Computed values

Crystal, Symmetry, System, experiment, Method, Remark, Result
Li2ZnGe, F-43m, -, "a = 6.123 Å (cubic, single crystal, 298 K, single-crystal X-ray diffraction)", BEEF-vdW, -, lattice parameter a 6.197 Å
lead(II) oxide, "P4/nmm, #129", -, "a = 3.967, c = 4.994 Å (30 K, diffraction)", r²SCAN+D3, -, lattice parameter a 3.981 Å; c-axis length 5.075 Å
AlB2-type magnesium diboride, "P6/mmm, #191", -, volume = 9.68 Å³/atom (diffraction), "MACE-MPA-0 (a learned potential that was trained on PBE), at its own relaxed structure and not DFT's", -, mean atomic volume 9 Å3/atom
Tl2Hg3S4, C2/c, -, optical gap = 2.05 eV (at an unstated temperature), rev-vdW-DF2, -, calculated E_g 1.4 eV
Dy2S3, Pnma, -, band gap = 1.77 eV (orthorhombic), DFT-PBE, 4f levels left out, calculated minimum direct band gap 0.77 eV
zircon-type yttrium chromate(V), -, -, "bulk modulus = 136 GPa (zircon, powder, 300 K, high-pressure XRD)", "PET-OMat, Reuss's bound at 300 K, on a structure that the potential relaxed and DFT didn't", -, incompressibility 114 GPa
YLF, "I4_1/a, #88", on the r2SCAN structure, "optical gap = 10.7 eV (single crystal, reflection spectra)", an optimally tuned hybrid with spin-orbit coupling, -, calculated minimum direct band gap 13.44 eV
cubic potassium tantalate, -, -, "formation enthalpy = -1408 kJ/mol (perovskite, powder, calorimetry)", DFT-PBE, -, E_form -2.7 eV atom⁻¹